Computed values

| Compound | Space group | System | observed | Functional | Remark | Result |
|---|---|---|---|---|---|---|
| triclinic Mo7RuCu16O32 | P1, #1 | - | - | r²SCAN | - | bulk modulus 45 GPa |
| monoclinic RuSn7Zn8Cu16S32 | Cm, #8 | - | - | r²SCANh | - | energy of formation -0.6 eV per atom |
| monoclinic SnZn2GeN4 | Pc, #7 | - | - | HSE06 | - | computed least direct gap 2.18 eV |
| Y2Co3Al9 | Cmcm | - | - | r²SCAN | - | bulk modulus 120 GPa |
| orthorhombic Zr4CaSr23O32 | Cmmm, #65 | - | - | r²SCAN0 | - | net moment 0.0 μB per atom |
| orthorhombic Cu3PSe2S2 | Pmn2_1, #31 | germanium-for-phosphorus substitution (Ge_P) | - | a hydrogen-like model (on r²SCAN's band mass) | a hydrogen-like estimate | defect's acceptor level, above the valence-band top 0.06 eV; defect's deepest level, from the nearer band edge 0.06 eV |
| orthorhombic Zn6Ca5 | Cmmm, #65 | - | - | r²SCAN | - | energy of formation -0.3 eV per atom |
| cubic CdSr3O4 (100) | Pm-3m, #221 | - | - | band alignment in G0W0 (on r²SCAN's bands) | from the mean of two faces 0.9 eV apart | ionisation energy by G0W0 4.90 eV; electron affinity by G0W0 at the most stable face 2.81 eV |
| MgSn2As2 | R-3m | - | - | r²SCAN+rVV10 | - | volume 24 Å³ per atom |
| monoclinic TaCuO3 | C2/m, #12 | - | - | the study of doping limits (r²SCAN, against HSE06's band edges) | - | n-type doping limit below the conduction-band bottom 1.50 eV; p-type doping limit above the valence-band top 0.77 eV |
| monoclinic Zr2ScTe4 | C2/m, #12 | - | - | r²SCAN | - | net moment 0.0 μB per atom |
| tetragonal ThAsSe | P4/nmm, #129 | - | - | r²SCAN | - | net moment 0.0 μB per atom |
| TiMo7S16 | Cm | - | - | r²SCAN+D4 | - | volume 18 Å³ per atom |
| tetragonal PbTi4 (231) | I4/m, #87 | - | - | r²SCAN | - | work function 4.0 eV |
| W2Si | Fddd | slab: large | - | RPBE | - | adsorption energy of H2O by RPBE -0.68 eV; adsorption energy of NH3 by RPBE -1.16 eV; adsorption energy of H2O less that of NH3 by RPBE 0.484 eV |
| Zr4GaN2 | P63/mmc | (0001) surface | - | RPBE | on (0001), next to Zr | barrier to splitting adsorbed N2 in RPBE 0.70 eV; energy of N2's fragments side by side in RPBE -4.67 eV |
| orthorhombic InPt3Mg2 | Cmmm, #65 | - | - | r²SCAN | - | density 12.81 g/cm³; energy above competing phases 7 meV/atom; cohesive energy 4.62 eV/atom; states at Fermi level 0.20 per eV per atom |
| orthorhombic CuLiCO3 | Ibca, #73 | - | - | r²SCAN | - | density 3.41 g/cm³; energy above competing phases 57 meV/atom; cohesive energy 5.04 eV/atom |
| cubic perovskite SRO | - | - | SrRuO3 (Pnma): net moment 0.324 μB/atom (roughly, extrapolated to 0 K, by SQUID magnetometry, on a single crystal) | r²SCAN | - | net moment 0.4 μB per atom |
| WZ aluminum arsenide | - | - | AlAs (F-43m): shear modulus 42.4 GPa, Young's modulus 116 GPa | r²SCAN+rVV10 | - | shear modulus 43 GPa; Young's modulus 109 GPa |
| monoclinic CuNaS2 | P2_1/c, #14 | - | - | r²SCAN+rVV10 | - | energy of formation -0.6 eV per atom |
| cubic Al3GaSb4 | P-43m, #215 | - | - | the study of doping limits (r²SCAN, against HSE06's band edges) | - | n-type doping limit below the conduction-band bottom -0.45 eV; p-type doping limit above the valence-band top -0.54 eV |
| tetragonal Cu3PTe4 | I-42m, #121 | - | - | r²SCAN+rVV10 | - | volume 25 Å³ per atom |
| V-phase Ni4Ti4Si7 (411) | - | NSP calculation | - | r²SCAN | - | surface energy 2.1 J/m² |
| orthorhombic InZrMg (001) | Amm2, #38 | - | - | r²SCAN | - | surface energy 1.2 J/m² |
| tetragonal HgTl2SiSe4 | I-42m, #121 | - | - | HSE06 | - | computed band gap 1.3 eV |
| NiAs-type magnesium telluride | - | nickel-for-magnesium substitution (Ni_Mg) | - | r²SCAN+rVV10, against HSE06's band edges | - | defect's acceptor level, above the valence-band top 1.32 eV; defect's deepest level, from the nearer band edge 0.19 eV |
| orthorhombic SnZnAsP | I2_12_12_1, #24 | - | - | HSE06 | - | computed least direct gap 1.14 eV; computed band gap with spin-orbit coupling 1.07 eV; density 5.00 g/cm³; energy above competing phases 5 meV/atom |
| monoclinic yttrium oxytungstate (013) | - | on: cation | - | r²SCAN | with the H2O split | adsorption energy of H2O on a metal or metalloid ion -1.70 eV; adsorption energy of H2O on a metal or metalloid ion less that of NH3 -0.43 eV |
| triclinic Zn16AgSi15O48 | P1, #1 | - | - | r²SCAN | - | energy of formation -2.3 eV per atom |
| monoclinic Al2InAs3 | Cc, #9 | mercury-for-indium substitution (Hg_In) | - | a hydrogen-like model (on r²SCAN+rVV10's band mass) | a hydrogen-like estimate | defect's acceptor level, above the valence-band top 0.04 eV; defect's deepest level, from the nearer band edge 0.04 eV |
| ScNi3Si2 | C2/m | - | - | r²SCAN | - | density 5.91 g/cm³; energy above competing phases 6 meV/atom; cohesive energy 5.30 eV/atom; states at Fermi level 0.50 per eV per atom |